Formula  Space group  System  Functional  Calculated band gap E$_g$ [eV]  measured
rhombohedral Y$_3$C$_2$  R$\bar{3}$m, No. 166  on the lattice of Y3O2  OFR2  0.00  -
tetragonal SiZrGe$_2$O$_8$  P$\bar{4}$2m, No. 111  -  r²SCAN  2.65  -
cubic Ba$_2$PdS  Fd$\bar{3}$m, No. 227  -  HSE  1.35  -
monoclinic TlKIn$_2$O$_2$  Cm, No. 8  at 6 GPa  HSE  0.00  -
GeSi7  R-3m  -  HSE  0.87  -
orthorhombic La$_3$Rh$_2$ZnGa$_2$  Amm2, No. 38  -  HSE  0.00  -
trigonal Fe$_2$Pt$_7$  P$\bar{3}$1m, No. 162  +1.5% uniaxial strain along [0001], other dimensions held  PBEsol+DMFT  0.00  -
triclinic C$_6$H$_{16}$Al$_2$Cl$_4$N$_2$  P$\bar{1}$, No. 2  +1% uniaxial strain along [010], other dimensions held  rVV10  5.23  -
trigonal In$_2$Al$_4$P$_3$Sb$_3$  P3m1, No. 156  -  HSE  0.28  -
tetragonal V$_7$Cr  I4/mmm, No. 139  -  PBEsol+SOC  0.00  -
Sn4C2TeSe  P-6m2  -  PBEsol+D3(BJ)  0.00  -
In4GaN5  I-4  -  r²SCAN0  1.77  Ga0.2In0.8N (alloy, P63mc): band gap 0.98 eV (film, 10 K, photoluminescence)
trigonal TaSn$_3$S$_8$  P$\bar{3}$m1, No. 164  -1% biaxial strain in the (0001) plane  OFR2  0.00  -
HfMoW₂Si₄  Pmmm  -  HSE  0.00  -
monoclinic ordered AlAs$_{0.25}$Sb$_{0.75}$  Pc, No. 7  -  HSE  1.62  -
MgAgAs-type TiPtGe  -  -1.2% biaxial strain in the (110) plane  B3PW91  1.98  -
rhombohedral NiZnCl$_6$  R$\bar{3}$, No. 148  on the lattice of NiCuCl6  optB88-vdW  0.24  -
CsRbCu4Cl4I2  Pm  -  DSH  5.22  -
rhombohedral Sc$_3$Ag$_3$VTe$_8$  R$\bar{3}$m, No. 166  at 1.5 GPa  HSE  0.00  -
monoclinic C$_5$FeSe$_5$  C2/c, No. 15  -  r²SCAN  1.71  -
cubic PbTi$_2$SiO$_6$  Fm$\bar{3}$m, No. 225  at 8 GPa  DD-r²SCANH  2.55  -
monoclinic Ba$_3$Hg$_4$Ge$_2$  C2/m, No. 12  -  MVS  0.00  -
hexagonal Kr  P6$_3$/mmc, No. 194  -  DFT-LDA  6.84  Kr (solid, Fm-3m): band gap 11.61 eV
tetragonal MoNi$_5$Al$_4$  P4/mmm, No. 123  -  HSE  0.00  -